PET-MAD-S 1.6 (machine-learned potential) predicts that Rh5Sn3 (Cmmm, No. 65) ((001) biaxial strain, ε = -1.2%) has an energy relative to the unstrained structure of 3.064 meV atom⁻¹ and a mean in-plane stress σ_∥ (positive = tensile) of -2.611 GPa.
PET-MAD-S 1.6+D3(BJ) (machine-learned potential) predicts that Cu2HgSiS4 (I-42m, No. 121) has a formation energy per atom of -0.6 eV atom⁻¹.
GLLB-SC gives C4H7BrClNS2 (Cc) (at 2 GPa) a calculated minimum direct band gap of 4.062 eV.
SevenNet-l3i5+D3(BJ) (machine-learned potential) gives Cs2PdS2 (Immm, No. 71) an isotropic shear modulus μ (Hill approximation) of 15.81 GPa, a VRH Young's modulus of 41.26 GPa, an isotropic Poisson ratio (VRH) of 0.305, a polycrystalline P-wave velocity of 3.347 km/s, a transverse wave speed c_T in a polycrystalline solid of 1.773 km/s and a Debye temperature derived from elastic moduli of 192.4 K.
r²SCAN+rVV10 gives YPt2Ge2 (I4/mmm, No. 139) a mean density of states in a window of roughly ±0.2 eV centred on E_F of 0.491 states/eV per atom.
DFT (r2SCAN) predicts that Ti2MnPt2CuMg2 (P-4m2, No. 115) has a second-order elastic constant C33 of 217.0 GPa, a second-order elastic constant C44 of 92.23 GPa, an isotropic Poisson ratio (VRH) of 0.290, a polycrystalline P-wave velocity of 5.248 km/s, a transverse wave speed c_T in a polycrystalline solid of 2.852 km/s and a Debye temperature derived from elastic moduli of 387.3 K.
DFT (r2SCAN) gives Tl3ClBr2 (P-3m1, No. 164) a second-order elastic constant C33 of 23.34 GPa, a second-order elastic constant C44 of 13.37 GPa, an isotropic Poisson ratio (VRH) of 0.354, a polycrystalline P-wave velocity of 2.157 km/s, a transverse wave speed c_T in a polycrystalline solid of 1.025 km/s and a Debye temperature derived from elastic moduli of 104.0 K.
DFT (r2SCAN) gives Mn3Co5Pt2 (P3m1, No. 156) a spin polarisation near the Fermi level of -57.43 %.
r²SCAN+D3(BJ) predicts that C28H22O2S4 (P21/c, No. 14) (external pressure of 1.5 GPa) (remark: doubtful: two programs disagree under rVV10) has a (V − V_0)/V_0 of -8.851 %.
hybrid DFT (HSE06) predicts that GdInS2 (R-3m, No. 166) has a total magnetic moment per atom of 1.8 μB/atom.
DFT (LDA) predicts that HfTiMo2N2 (Pm, No. 6) has a mean density of states in a window of roughly ±0.2 eV centred on E_F of 0.435 states/eV per atom.
DFT (LDA) predicts that C4H5N3Te (P-1) has a hole effective mass m_h* harmonically averaged over directions of 2.560 mₑ.
DFT (r2SCAN) predicts that Sr2FeZnO6 (Fm-3m) (at 9 GPa) has a lattice parameter along the a axis of 7.611 Å, a density of 5.913 g/cm3, an average nearest-neighbor distance ⟨d_NN⟩ of 2.015 Å, a shortest Zn nearest-neighbour distance of 1.979 Å, a longest Zn–neighbour distance in the first coordination sphere of 1.979 Å and a (V − V_0)/V_0 of -5.375 %.
hybrid DFT (HSE06) predicts that Ga4AlP2As3 (Imm2, No. 44) has a calculated minimum direct band gap of 2.041 eV and a median optical transition energy of 5.162 eV.
DFT-PBEsol predicts that Sr3Bi2 (R-3c) has a formation energy per atom of -0.8 eV atom⁻¹.
GAM gives W2Mo2CrN5 (P3m1, No. 156) (uniaxial strain ∥ [0001]: +1.5%) a calculated band gap of 0.0 eV.
DFT (r2SCAN) gives AgCuCdSiSe4 (I-4, No. 82) (remark: without LO-TO splitting) a highest phonon wavenumber at q = 0 (without LO–TO splitting) of 401 1/cm.
TM gives MgHgGe2P4 (I-4) (-1.2% uniaxial strain along [001]) a cell volume per atom of 22 A^3/atom.
DFT-PBEsol gives In5PAs4 (I4/mmm) a calculated band gap of 0.0 eV.
r²SCAN+rVV10 predicts that NbWSe2Te2 (P3m1, No. 156) ((0001) biaxial strain, ε = -0.5%) has an energy relative to the unstrained structure of 0.748 meV atom⁻¹ and a mean in-plane stress σ_∥ (positive = tensile) of -0.905 GPa.
hybrid DFT (HSE06) gives Ba6MgAg (I4/mmm, No. 139) a formation energy per atom of 0.0 eV atom⁻¹.
DFT (r2SCAN) predicts that MgNiAgIn (P-42m, No. 111) has a formation energy per atom of -0.1 eV atom⁻¹.
mBEEF predicts that Ba4Zn2Al (R-3m) (remark: doubtful: it includes the strain energy of another functional's geometry) has a formation energy per atom of -0.1 eV atom⁻¹.
r²SCAN+rVV10 gives SnC6Si (Amm2, No. 38) (remark: doubtful: the k-mesh, or the interpolation on it, may be too coarse) a reflectivity R(λ = 589 nm) of 13.65 %, an optical constant n at 589 nm of 1.627 and a k (589 nm) of 0.797.
HSE12s predicts that AuPdNiGa (Pmmm) has a mean density of states in a window of roughly ±0.2 eV centred on E_F of 0.193 states/eV per atom and an average Fermi velocity of 4.317 10⁵ m/s.
DFT (r2SCAN) predicts that a 2D form of As2Sb2STe5 has an E_vac − E_CBM of 4.1 eV.
BEEF-vdW predicts that Cr6WSi (Pm-3) has a cell volume per atom of 12 A^3/atom.
Stillinger-Weber (force field) predicts that CdHg2Zn2S5 (R3m) has an isotropic shear modulus μ (Hill approximation) of 31.40 GPa, a VRH Young's modulus of 83.44 GPa, a second-order elastic constant C11 of 129.6 GPa, a second-order elastic constant C12 of 58.33 GPa, a second-order elastic constant C13 of 56.45 GPa and a second-order elastic constant C33 of 129.8 GPa.
r²SCAN+D3(BJ) gives CO2 (P42/mnm, No. 136) (external pressure of 2 GPa) a lowest ω_opt(Γ) (< 0 if imaginary) of 129.5 1/cm.
r²SCAN+D3(BJ) predicts that C4H10N2O4 (P212121, No. 19) (external pressure of 4 GPa) has a cell volume per atom of 7 A^3/atom. As measured, C4H10N2O4 (P212121) at ambient pressure has a volume of 8.11 Å³/atom (diffraction).
r²SCAN+D3(BJ) predicts that TiMo3S6Te2 (P3m1, No. 156) ((0001) biaxial strain, ε = +1.6%) has a cell volume per atom of 20 A^3/atom.
rVV10 predicts that C8H6N2O2S4 (P-1) has a cell volume per atom of 12 A^3/atom. Experiment gives it a volume of 12.81 Å³/atom (298 K, diffraction).